Al2TlKF8 in Cmmm was studied in RPBE, where its electron effective mass m* equals 0.83 m_0.
Within GFN1-xTB (tight binding), Si2CGe in Cm (-2.4% uniaxial deformation along [100]) is found to have a D(E) averaged from about 0.4 eV below to about 0.4 eV above EF of 0.104 states/eV per atom, a strain energy per atom of 5.066 meV per atom and a σ (uniaxial, tension positive) of -4.191 GPa.
Within PET-MAD-S 1.6 (machine-learned potential), ZrBaTe3 in P63/mmc is found to have a second-order elastic constant C11 of 52.35 GPa, a second-order elastic constant C12 of 34.46 GPa, a second-order elastic constant C13 of 17.38 GPa, a second-order elastic constant C33 of 64.30 GPa and a second-order elastic constant C44 of -15.72 GPa.
In4Ga3AlN8 in Pm was studied in GFN1-xTB (tight binding), where its lowest zone-center optical phonon frequency (negative if imaginary) equals 52.94 cm-1.
wurtzite CdTe in P63mc was studied in DFT-PBE, where its mean atomic volume equals 36.3 Å³ per atom. In the lab, CdTe (F-43m) shows a volume of 34.01 Å³/atom (diffraction).
Within DFT-r2SCAN, NbKSe3 in R3m (3 GPa) is found to have a relative volume change of -5.991 %.
Ni2PtIrSi4 in Pm was studied in DFT-r2SCAN, where its shortest Ir–X distance (X in the first shell) equals 2.323 Å and its maximum distance from Ir to its first-shell neighbors equals 2.844 Å.
WCrN2 in P-3m1 was studied in DFT-PBE (remark: doubtful), where its mean atomic volume equals 9.2 Å³ per atom.
Within rSCAN, ReHfSe4 in P2/m (remark: doubtful: it includes the strain energy of another functional's geometry) is found to have a formation enthalpy of -0.74 eV atom⁻¹.
Within DFT-r2SCAN, HfTi2MnO6 in R3 (remark: doubtful) is found to have a D(E) averaged from about 0.2 eV below to about 0.2 eV above EF of 0.757 states/eV per atom and a spin polarization near EF of 9.34 %.
SnNb2Pb3O9 in Cm (using the Pb3Ti2SnO9 cell parameters) was studied in DFT-PBEsol, where its D(E) averaged from about 0.4 eV below to about 0.4 eV above EF equals 0.342 states/eV per atom.
Within DFT-r2SCAN, CSn2N4 in Pm (remark: doubtful: it includes the strain energy of another functional's geometry) is found to have a formation enthalpy of 0.70 eV atom⁻¹.